DFT results

formula  space group  theory  result  measured
ZnBe3Te4  P-43m  r2SCAN shifted to the HSE06 gap with spin–orbit coupling  n(0) 2.63; electronic dielectric constant 6.89; index of refraction n for 589 nm light 2.79; lowest photon energy with direct absorption coefficient α_dir ≥ 1 μm⁻¹ 3.31 eV; computed absorption onset energy minus bandgap 0.89 eV; lowest photon energy with direct absorption coefficient α_dir ≥ 10 μm⁻¹ 4.03 eV  -
zirconolite-2M (CaZrTi2O7)  -  r2SCAN shifted to the HSE06 gap  n(0) 2.16; electronic dielectric constant 4.65; index of refraction n for 589 nm light 2.22; birefringence Δn at long wavelengths 0.104; birefringence Δn at 589 nm 0.112; constringence 27  -
Li4Sr3Ge2N6  C2/m  r2SCAN shifted to the HSE06 gap  n(0) 2.19; electronic dielectric constant 4.82; index of refraction n for 589 nm light 2.28; birefringence Δn at long wavelengths 0.074; birefringence Δn at 589 nm 0.094; constringence 19  -
Cs2BeH4  Pnma  r2SCAN shifted to the HSE06 gap  n(0) 1.70; electronic dielectric constant 2.89; index of refraction n for 589 nm light 1.73; birefringence Δn at long wavelengths 0.001; birefringence Δn at 589 nm 0.001; constringence 30  -
C7H11N3O  P2_1/m  r2SCAN+rVV10 shifted to the HSE06 gap  n(0) 1.64; electronic dielectric constant 2.71; index of refraction n for 589 nm light 1.67; birefringence Δn at long wavelengths 0.295; birefringence Δn at 589 nm 0.314; constringence 44  -
RbEuAsS3  P2_1/c  r2SCAN+rVV10 shifted to the HSE06 gap  n(0) 2.27; electronic dielectric constant 5.16; index of refraction n for 589 nm light 2.76; birefringence Δn at long wavelengths 0.055; birefringence Δn at 589 nm 0.433; lowest photon energy with direct absorption coefficient α_dir ≥ 1 μm⁻¹ 2.09 eV  -
Fe4O5F3  P1  r2SCAN+U shifted to the HSE06 gap  n(0) 2.47; electronic dielectric constant 6.08; index of refraction n for 589 nm light 2.43; birefringence Δn at long wavelengths 0.687; birefringence Δn at 589 nm 0.642; lowest photon energy with direct absorption coefficient α_dir ≥ 1 μm⁻¹ 1.81 eV  -
Rb2CuCl3  Pnma  r2SCAN+rVV10 shifted to the HSE06 gap  n(0) 1.67; electronic dielectric constant 2.80; index of refraction n for 589 nm light 1.70; birefringence Δn at long wavelengths 0.025; birefringence Δn at 589 nm 0.032; constringence 39  -
RbLaZnS3  Cmcm  r2SCAN+rVV10 shifted to the HSE06 gap  n(0) 2.15; electronic dielectric constant 4.60; index of refraction n for 589 nm light 2.24; birefringence Δn at long wavelengths 0.118; birefringence Δn at 589 nm 0.138; constringence 17  -
Ca3UO6 (tricalcium uranate)  R-3  r2SCAN shifted to the HSE06 gap  n(0) 1.87; electronic dielectric constant 3.51; index of refraction n for 589 nm light 1.91; birefringence Δn at long wavelengths 0.016; birefringence Δn at 589 nm 0.018; constringence 34  -
CsBeH3  C2/m  r2SCAN shifted to the HSE06 gap  n(0) 1.64; electronic dielectric constant 2.70; index of refraction n for 589 nm light 1.67; birefringence Δn at long wavelengths 0.045; birefringence Δn at 589 nm 0.050; constringence 35  -
La2CoInO6  P2_1/c  r2SCAN+U shifted to the HSE06 gap  n(0) 2.18; electronic dielectric constant 4.75; index of refraction n for 589 nm light 2.24; birefringence Δn at long wavelengths 0.025; birefringence Δn at 589 nm 0.027; constringence 25  -
CsRhP2S7  C2  r2SCAN+rVV10 shifted to the HSE06 gap  n(0) 2.35; electronic dielectric constant 5.52; index of refraction n for 589 nm light 2.51; birefringence Δn at long wavelengths 0.260; birefringence Δn at 589 nm 0.346; lowest photon energy with direct absorption coefficient α_dir ≥ 1 μm⁻¹ 2.71 eV  -
Tl4Mn3Cl10  I4/mmm  r2SCAN+U+rVV10 shifted to the HSE06 gap  n(0) 1.97; electronic dielectric constant 3.89; index of refraction n for 589 nm light 2.02; birefringence Δn at long wavelengths 0.016; birefringence Δn at 589 nm 0.018; constringence 27  -
K4La3PuS8  R-3m  r2SCAN+rVV10 shifted to the HSE06 gap  n(0) 2.06; electronic dielectric constant 4.26; index of refraction n for 589 nm light 2.14; birefringence Δn at long wavelengths 0.126; birefringence Δn at 589 nm 0.153; lowest photon energy with direct absorption coefficient α_dir ≥ 1 μm⁻¹ 2.92 eV  -
Ba4PdTaO8  Cmmm  r2SCAN shifted to the HSE06 gap  n(0) 2.23; electronic dielectric constant 4.97; index of refraction n for 589 nm light 2.46; birefringence Δn at long wavelengths 0.080; birefringence Δn at 589 nm 0.299; lowest photon energy with direct absorption coefficient α_dir ≥ 1 μm⁻¹ 2.56 eV  -
C4H7N5O  P-1  r2SCAN+rVV10 shifted to the HSE06 gap  n(0) 1.74; electronic dielectric constant 3.03; index of refraction n for 589 nm light 1.78; birefringence Δn at long wavelengths 0.439; birefringence Δn at 589 nm 0.484; constringence 26  -
Cs2MnVS4  Fddd  r2SCAN+rVV10 shifted to the HSE06 gap  n(0) 2.11; electronic dielectric constant 4.45; index of refraction n for 589 nm light 2.43; birefringence Δn at long wavelengths 0.351; birefringence Δn at 589 nm 0.916; lowest photon energy with direct absorption coefficient α_dir ≥ 1 μm⁻¹ 2.25 eV  -
Na3AcO3  Pm-3m  r2SCAN shifted to the HSE06 gap with spin–orbit coupling  n(0) 1.80; electronic dielectric constant 3.24; index of refraction n for 589 nm light 1.83; lowest photon energy with direct absorption coefficient α_dir ≥ 1 μm⁻¹ 1.39 eV; computed absorption onset energy minus bandgap 0.06 eV; lowest photon energy with direct absorption coefficient α_dir ≥ 10 μm⁻¹ 3.74 eV  -
K2LiGeCl5  Cmc2_1  r2SCAN+rVV10 shifted to the HSE06 gap  n(0) 1.77; electronic dielectric constant 3.14; index of refraction n for 589 nm light 1.82; birefringence Δn at long wavelengths 0.030; birefringence Δn at 589 nm 0.037; constringence 23  -
T′-phase samarium cuprate  -  r2SCAN shifted to the HSE06 gap  n(0) 2.24; electronic dielectric constant 5.01; index of refraction n for 589 nm light 2.40; birefringence Δn at long wavelengths 0.436; birefringence Δn at 589 nm 0.625; lowest photon energy with direct absorption coefficient α_dir ≥ 1 μm⁻¹ 3.23 eV  electronic permittivity = 6.5 (single crystal, in the basal plane, 300 K, infrared reflectance)
Rb6AtCl5  C2/m  r2SCAN shifted to the HSE06 gap with spin–orbit coupling  n(0) 1.60; electronic dielectric constant 2.57; index of refraction n for 589 nm light 1.63; birefringence Δn at long wavelengths 0.002; birefringence Δn at 589 nm 0.002; constringence 34  -
phase II phosphorus pentachloride  -  r2SCAN+rVV10 shifted to the HSE06 gap  n(0) 1.81; electronic dielectric constant 3.28; index of refraction n for 589 nm light 1.85; birefringence Δn at long wavelengths 0.018; birefringence Δn at 589 nm 0.022; constringence 29  refractive index = 1.708 (tetragonal, single crystal, at 589 nm, along c)
NaPuMo2O8  I-4  r2SCAN shifted to the HSE06 gap  n(0) 2.16; electronic dielectric constant 4.65; index of refraction n for 589 nm light 2.27; birefringence Δn at long wavelengths 0.073; birefringence Δn at 589 nm 0.092; lowest photon energy with direct absorption coefficient α_dir ≥ 1 μm⁻¹ 2.49 eV  -